| Formula | Symmetry | Case | Method | Remark | Result | lab value |
|---|---|---|---|---|---|---|
| Cu3PSe4 | I-42m | - | r2SCAN+rVV10 | - | bulk modulus K 76 GPa | - |
| GaHoO3 | Pnma | - | DD-r2SCANH | 4f levels left out | calculated energy gap 6.89 eV | - |
| CoZr3Ge2 | Pnma | - | r2SCAN meta-GGA | - | volume 18.4 A^3/atom | - |
| CaBe2Ge2-type Ni2LaAs2(101) | - | spin polarization neglected | r2SCAN meta-GGA | - | surface formation energy 1.11 J/m² | - |
| ThGeSe | I4/mmm | - | r2SCAN meta-GGA | - | Wulff shape elongation 1; ECS flatness 2.205; largest {hkl} Wulff area fraction 51 %; average surface energy γ_avg of the Wulff particle 0.71 J/m²; E_f of a 5 nm nanoparticle -1.294 eV per atom; sphericity (Wulff construction) 0.82 | - |
| Pd3Ni | I4/mmm | - | r2SCAN meta-GGA | - | Wulff shape elongation 1; ECS flatness 1; average surface energy γ_avg of the Wulff particle 1.58 J/m²; E_f of a 5 nm nanoparticle 0.199 eV per atom; sphericity (Wulff construction) 0.93 | - |
| Al7Au4Y3 | C2/m | - | r2SCAN meta-GGA | - | ρ_calc 7.75 g cm⁻³; energy relative to competing phases -16 meV per atom; cohesion energy 4.41 eV per atom; electronic DOS g(EF) 0.28 per eV per atom | - |
| Hf3AlB8 | P6/mmm | - | r2SCAN meta-GGA | - | bulk modulus K 234 GPa | - |
| Lu2Ge2O7 | C2/m | - | HSE06 hybrid DFT | - | calculated energy gap 5.68 eV | - |
| ScMgCsTe3 | Cmcm | - | r2SCAN+rVV10 | - | magnetization M 0.00 μB per atom | - |
| TlPaO3 | Pm-3m | - | HSE06 with spin-orbit coupling where it matters, over all directions | - | conduction-band effective mass 1.37 mₑ | - |
| Ga5NiU | P4/mmm | - | r2SCAN meta-GGA | - | volume 17.3 A^3/atom | volume = 17.32 Å³/atom (diffraction) |